DFT results

Ni12P5 (P-1, #2), Ni_P (q = 0) (10-fold site), supercell of 34 atoms, under phosphorus-rich conditions / DFT (r2SCAN) / E_form: 3.04 eV
NbCoP (P-62m, #189), (10-10) face, 20.8 Å slab / DFT (PBEsol) / DOS near EF (about ±0.2 eV): 0.994 states/eV per atom
RhTeCl (C2/m, #12) / HSEsol / calculated E_gap: 1.60 eV [experimental value: band gap 0.7 eV (295 K, transmission EELS excitation onset)]
Ta3Nb4N7 (I4/mmm), B substituting for N (site 4 of 4), 14.3% B / optB88-vdW / DOS near EF (about ±0.4 eV): 0.398 states/eV per atom
Sc2Cu2Si3 (P21/m, #11), Cu_Sc (q = 0) (9-fold site), 28-atom supercell, referenced to the pure elements / hybrid DFT (HSE06) (remark: doubtful: it includes the strain energy of another functional's geometry) / E_form: 3.33 eV
Zr2B (R3m, #160), Vac_Zr (q = 0) (site 1 of 4), 24-site supercell / DFT (r2SCAN) / mean outward displacement of first-shell atoms from the defect site: -0.014 Å / maximum displacement of a host atom from its unrelaxed position: 0.049 Å
Rb2NiCl5 (I4mm, #107), (100) face, 10.5 Å slab / hybrid DFT (HSE06) / average nearest-neighbor distance: 2.518 Å / slab thickness between the outermost nuclei: 10.11 Å / shortest nearest-neighbor distance: 2.196 Å
ordered Si0.125Ge0.875 (Cm, #8) / PET-OMat-S (machine-learned potential) / enthalpy of mixing ΔH_mix with respect to pure P63/mmc silicon and P63/mmc germanium: 10.05 meV per atom
alpha-silver gallate, B_Ga, 1 out of 7 / DD-RSH-CAM / calculated largest energy gap near the Fermi level: 2.309 eV / calculated energy gap between occupied and unoccupied states: 2.309 eV [experimental value: undoped AgGaO2 (α, delafossite, R-3m): band gap 2.38 eV]
WTiSiC3 (P3m1, #156), (11-20) face, 4.7 Å slab / r²SCAN+SOC / E_vac − E_VBM: 4.46 eV
MgBeZn2O4 (I-42m, #121), Vac_Zn (q = 0), 40-atom supercell, referenced to the pure elements / LAK (remark: doubtful: it includes the strain energy of another functional's geometry) / E_form: 6.05 eV
AgAuS2 (P-1, #2), Cu_Ag, 1 out of 9 / hybrid DFT (HSE06) (remark: doubtful: it includes the strain energy of another functional's geometry) / substitution energy: -0.10 eV
BiIn3Sb2Te9 (P1, #1), Vac_Te (q = 0) (site 3 of 9), 30-atom supercell, referenced to the pure elements / rVV10 / E_form: 1.15 eV
BeAgVO4 (I-4, #82), Va_Ag (q = 0), 35-site supercell / TASK / net μ_spin per cell: 1 Bohr magnetons / maximum local spin moment: 0.149 Bohr magnetons
Au4Cu5Zn (C2/m, #12), (010) face, 7.7 Å slab / PET-OMat-S (machine-learned potential) / surface formation energy: 1.15 J/m^2
BaTa2O6 (barium metatantalate) (C2/m, #12), W_Ta, 1 out of 12 / hybrid DFT (HSE06) / unit-cell edge length a: 9.962 Å / length of lattice vector b: 3.913 Å / c lattice constant: 7.860 Å / average of the 6 shortest interatomic distances from the doping site: 1.990 Å / volumetric strain based on volume per atom: -0.227 %